DFT results

[DFT-PBE] AgWO3 (Pm-3m, cubic) (remark: without LO-TO splitting): highest Γ-point phonon frequency = 596 cm^-1
[PET-OMAD-S (machine-learned potential)] ordered Sn0.1Si0.4Ge0.5 (Imm2, orthorhombic) (remark: without LO-TO splitting): highest Γ-point phonon frequency = 392 cm^-1
[PBE+D3(BJ)] CaIn2Si2 (P4mm, tetragonal) (remark: without LO-TO splitting): highest Γ-point phonon frequency = 335 cm^-1
[DFT-PBEsol] ScSi2TaO8 (I-4m2, tetragonal), +0.75% biaxial strain in the (110) plane (remark: without LO-TO splitting): highest Γ-point phonon frequency = 1019 cm^-1
[DFT-PBEsol] Al2NP (P3m1, trigonal), -0.5% biaxial strain in the (0001) plane (remark: without LO-TO splitting): highest Γ-point phonon frequency = 645 cm^-1
[DFT (LDA)] InCuGa2O4 (P-6m2, hexagonal) (remark: without LO-TO splitting): highest Γ-point phonon frequency = 741 cm^-1
[DFT-r2SCAN] ordered Si0.5Ge0.25Sn0.25 (R3m, rhombohedral), +2.4% uniaxial strain along [1-100], other dimensions held (remark: doubtful: differences from other cells or methods may come from unequal k-meshes, smearings or other settings; without LO-TO splitting): highest Γ-point phonon frequency = 381 cm^-1
[r2SCAN+D3(BJ)] NaCl-type sodium bromide (remark: without LO-TO splitting): highest Γ-point phonon frequency = 152 cm^-1; vs expt.: NaBr (Fm-3m): highest zone-centre phonon = 135 cm⁻¹ (film, far-infrared transmission)
[DFT (LDA)] 2H-tungsten ditelluride (remark: without LO-TO splitting): highest Γ-point phonon frequency = 245 cm^-1
[DFT-PBE] Sb2SeTe2, isolated sheet, +1.2% biaxial strain in its plane (remark: without LO-TO splitting): highest Γ-point phonon frequency = 174 cm^-1
[r2SCAN+D3(BJ)] wurtzite aluminum phosphide (P6_3mc, hexagonal), at 0.5 GPa (remark: without LO-TO splitting): highest Γ-point phonon frequency = 448 cm^-1
[PBE+D3] tetragonal silver iodide, +1.5% biaxial strain in the (001) plane (remark: without LO-TO splitting): highest Γ-point phonon frequency = 117 cm^-1; vs expt.: AgI (P63mc): highest zone-centre phonon = 112 cm⁻¹ (nanostructure, Raman scattering)